DFT (PBEsol) gives a (100) film of Pd3Co4 (approximately 10 Å thick, {211} in cubic notation, with nickel replacing the outermost palladium) a mean nearest-neighbour (NN) spacing of 2.421 Å, a z_max − z_min of the atomic positions of 9.555 Å and a minimum distance d_min from a substitution site to any atom in the rest of the slab of 2.367 Å.
rVV10 gives a sheet of CdAgSb3 [#107] (1-layer) (remark: doubtful) a workfunction of 4.82 eV.
DFT (PBEsol) gives the Hg2P3Cl (001) surface [#15] (15.0 Å thin film) a mean nearest-neighbour (NN) spacing of 2.382 Å, a distance between the top and bottom atomic planes of the slab of 14.68 Å and a minimum distance between any two atoms of 2.116 Å.
rev-vdW-DF2 gives a sheet of GeC [#187] (1-layer) (remark: without LO-TO splitting) a maximum zone-center phonon frequency (no LO-TO splitting) of 829 cm^-1.
DFT (PBEsol) gives the point defect V_N⁰ (site 3 of 4) in SiGe2N4 [#11] (28-atom supercell) a mean outward NN displacement Δr around the defect of -0.116 Å and a largest host-atom relaxation distance of 0.368 Å.
RPBE gives the rock-salt SrS (110) surface (12.8 Å thin film) an ionization potential of 4.05 eV.
PET-MAD-S 1.6+D3(BJ) (machine-learned potential) predicts that the point defect V_Se⁰ (site 4 of 4) in Mo3WS4Se4 [#8] (vs. pure elements, 24 atoms/cell) has an E_f of 2.92 eV.
DFT (PBEsol) predicts that the Ti2LaKO6 (100) surface [#121] (10.9 Å thin film) has a surface energy per unit area of 0.94 J/m2.
GFN1-xTB (tight binding) gives AlGaAs2 [Cm] an energy of mixing ΔE_mix (reference states: GaAs and AlAs, both in space group P63mc) of -27.9 meV atom⁻¹.
MACE-MPA-0 (machine-learned potential) gives Nb5TaN6 [#155] an E_f of -1.09 eV/atom.
r2SCAN meta-GGA predicts that Ni2Pt4IrCoSi8 [#8] (remark: doubtful: it includes the strain energy of another functional's geometry) has an E_f of -0.62 eV/atom.
optB88-vdW gives the point defect Ta_W in MoWS2Se2 [#164] (1 of 6 replaced) a calculated maximum bandgap in the neighbourhood of the Fermi energy of 0.479 eV and a calculated electronic gap between occupied and empty levels of 0.000 eV. In the lab, MoWS2Se2 (alloy, P63/mmc) shows an optical gap of 1.74 eV (nanostructure, UV-Vis absorbance).
DFT (PBEsol) gives the CuAu I (110) surface (8.0 Å thin film) a workfunction of 5.06 eV.
PET-OMat-S (machine-learned potential) gives Sn2ZnNiMg2 [#160] (remark: without LO-TO splitting) a maximum zone-center phonon frequency (no LO-TO splitting) of 241 cm^-1.
SevenNet-l3i5 (machine-learned potential) predicts that the TaZr (010) surface [#65] (7.2 Å thin film) has a surface energy per unit area of 1.08 J/m2.
RPBE gives Si2GeN4 [#11] a calculated maximum bandgap in the neighbourhood of the Fermi energy of 3.810 eV and a calculated electronic gap between occupied and empty levels of 3.810 eV.
DFT (PBEsol) predicts that the bcc Fe (110) surface [#229] (5.9 Å thin film) has a spin polarization P close to the Fermi level of -17.18 % and a largest local spin magnetic moment μ_spin of 2.528 μ_B.
PBE+D3(BJ) gives In3GaSe4 [Pm] a mean atomic volume of 28.0 Å³/atom.
SCAN predicts that the point defect Bi_Sb⁰ in a sheet of BiSbTe3 (vs. pure elements, 20 atoms/cell) (remark: doubtful: it includes the strain energy of another functional's geometry) has an E_f of -0.15 eV.
PBE+D3(BJ) gives a sheet of In2SeS [#160] (2 monolayers) (remark: doubtful) an electron affinity χ of 4.52 eV.
r2SCAN+D4 predicts that the wurtzite HgS (10-10) surface (10.8 Å thin film) has a calculated band gap of 0.71 eV. As measured, bulk HgS (phase not stated) has a band gap of 2.0 eV (pigment vermilion).
HSE03 gives In substituting for Zn (site 3 of 4) in MgZn2S3 [R3m] (1 in 16) (remark: doubtful) a net spin magnetisation per cell of 0.500 μ_B and a largest local spin magnetic moment μ_spin of 0.112 μ_B.
r2SCAN+rVV10 gives BN [#187] an E_f of -1.41 eV/atom. In the lab, BN (hexagonal, P63/mmc) shows a formation enthalpy of -254.4 kJ/mol (298 K).
DFT (PBE) predicts that SnZnP2 [#115] has a lattice parameter along the a axis of 4.042 Å and a c-axis length of 5.683 Å.